DFT results

Mn4N (space group P-43m) by DFT-PBE (remark: doubtful: it includes the strain energy of another functional's geometry) -> ΔE_f 0.3 eV per atom; vs lab value: Mn4N (Pm-3m): formation enthalpy = -130.5 kJ/mol (298 K, nonstoichiometric compound)
LaZrNO2 (space group Pmma, No. 51) by DFT-PBEsol -> effective mass of electrons 0.49 m0
MoWB8 (space group C2/m) by PET-MAD-S 1.6 (machine-learned potential) -> lowest zone-centre optic mode frequency (negative when imaginary) 168.7 cm⁻¹
YScSi2O7 (space group C2) by DFT-PBEsol -> smallest first-neighbour distance of scandium 2.095 angstrom, longest Sc–X distance (X = first-shell neighbor) 2.137 angstrom
Pb4Se3S (space group Pm-3m, No. 221) by DFT-PBE -> hole effective mass m_h* harmonically averaged over directions 0.120 m0
InGa2AlO6 (space group R3, No. 146) by HSE06@PBE -> calculated bandgap energy 4.3 eV
GaBAs2 (space group P3m1, No. 156) by LDA+SOC -> density of states N(E) averaged over approximately E_F ± 0.2 eV 0.055 states/eV per atom
AlBN2 (space group Pmmn), at 3 GPa by rev-vdW-DF2 -> cell length a 2.761 angstrom, length of lattice vector b 5.150 angstrom, lattice parameter c 5.057 angstrom, D_calc 3.038 g/cm^3, average distance from each atom to its closest neighbor 1.558 angstrom, smallest first-neighbour distance of nitrogen 1.460 angstrom
18R-ZnS (space group R3m) by DFT-PBEsol -> cell length a 3.787 angstrom, lattice parameter c 55.76 angstrom, D_calc 4.205 g/cm^3, average distance from each atom to its closest neighbor 2.320 angstrom, smallest first-neighbour distance of zinc 2.319 angstrom, longest Zn–X distance (X = first-shell neighbor) 2.325 angstrom; vs lab value: a = 3.82, c = 46.8 Å (15R, hexagonal axes); ZnS (wurtzite 2H, P63mc): density = 4.089 g/cm³ (X-ray density)
LaSi2 (space group P4332) by PET-OMat-S (machine-learned potential) -> volume 22 Å³ per atom
Cu2CoSiO4 (space group I-42m, No. 121) by DFT-PBE -> calculated bandgap energy 0.0 eV
Hg3Sb (space group Pm-3m), on the lattice of In3Sb by DFT (LDA) (remark: doubtful) -> density of states N(E) averaged over approximately E_F ± 0.2 eV 0.573 states/eV per atom, average Fermi velocity 8.007 10⁵ m/s
Ba2NbSnO6 (space group P4/mmm), at 15 GPa by DFT-PBE -> density of states N(E) averaged over approximately E_F ± 0.2 eV 0.338 states/eV per atom
fluorite CdF2 (space group Fm-3m) by MACE-MPA-0 (machine-learned potential) -> volume 14 Å³ per atom; vs lab value: volume = 13.03 Å³/atom (diffraction)
SnSi3 (space group R3m, No. 160), -3% uniaxial strain along [0001] by CHGNet 0.3.0 (machine-learned potential) -> volume 24 Å³ per atom
Hg6S4SeTe (space group P3m1, No. 156) by MACE-MPA-0 (machine-learned potential) (remark: without LO-TO splitting) -> top zone-centre optical mode 248 cm⁻¹
Zn3SSeTe (space group P3m1, No. 156), +1.5% biaxial strain in the (0001) plane, other dimensions held by Stillinger-Weber (force field) -> strain energy E_s 7.628 meV/atom, mean in-plane stress σ_∥ (positive = tensile) 3.243 GPa
Hf3ZrO8 (space group P-4m2, No. 115) by LAK (remark: doubtful: it includes the strain energy of another functional's geometry) -> ΔE_f -3.9 eV per atom
InCr3O4Cl4, two-dimensional (2D) nanosheet by DFT-HSE06 (remark: doubtful) -> ionisation energy 7.4 eV
cubic GaN by DFT-PBEsol -> average high-frequency dielectric constant 5.951; vs lab value: electronic permittivity = 5.35 (zinc blende, single crystal, 300 K)
BaSr2Ru3O9 (space group P4/mmm, No. 123) by DFT-PBEsol -> net magnetic moment μ 0.3 μ_B/atom
PtGeAs (space group F-43m, No. 216) by MACE-MPA-0 (machine-learned potential) -> arithmetic mean of the Voigt and Reuss shear moduli 28.65 GPa, Young's modulus E in the Hill approximation 79.62 GPa, C11 165.7 GPa, C12 97.57 GPa, C44 25.51 GPa, Voigt-Reuss-Hill Poisson ratio ν_VRH 0.390
LaRh5 (space group P6/mmm) by LAK (remark: doubtful: it includes the strain energy of another functional's geometry) -> ΔE_f -0.3 eV per atom
InGaAlSb3 (space group Imm2, No. 44), +0.5% uniaxial strain along [001] by DFT-PBEsol -> volume 31 Å³ per atom